Computed values

In experiments on CdSe (F-43m), the Young's modulus is 53 GPa (film, on GaSb (211)B substrate, nanoindentation). In experiments on CdSe (P63mc), the shear modulus is 15.3 GPa. With DFT-LDA, we obtain for zincblende cadmium(II) selenide in F-43m, #216 a shear modulus (Hill average) of 16.27 GPa, a Young's modulus (Hill average) of 44.64 GPa and an energy relative to the wurtzite structure of -1.80 meV/atom.
With DFT (PBEsol), we obtain for double perovskite Pb2MgTeO6 in Fm-3m, #225 (remark: doubtful) a hole mass (harmonic mean over directions) of 0.918 m_e.
With DFT (PBEsol), we obtain for YAuO2 in P3m1, #156 a density of 8.274 g/cm³, a mean distance to the nearest neighbour of 2.293 Å, a lattice constant a of 3.991 Å, a lattice constant c of 4.624 Å and a mean distance from the Y site to its 4 nearest neighbours of 2.308 Å.
Calculations on nickel (Ni) in I4/mmm, #139 with DFT (PBEsol) (remark: doubtful) yield a density of states within about 0.4 eV of the Fermi level of 2.112 states/eV per atom.
Experimentally, Sn (I4/mmm) has a volume of 29.51 Å³/atom (diffraction). With DFT (PBEsol), we obtain for body-centered tetragonal elemental tin in I4/mmm, #139 a volume of 26 Å³ per atom.
Experiment gives PbGeO3 (R-3) a volume of 17.08 Å³/atom (293 K, diffraction). With DFT (PBE), we obtain for PbGeO3 in R32 a volume of 13 Å³ per atom.
With PET-MAD-S 1.6 (machine-learned potential), we obtain for TaNbSi2 in Cmmm, #65 (remark: without LO-TO splitting) a highest zone-center phonon frequency of 387 cm⁻¹.
Calculations on CdB2ZrO6 in R-3 (+2% biaxial strain in the (0001) plane, other dimensions held) with HSE06@PBE yield a calculated band gap of 5.1 eV.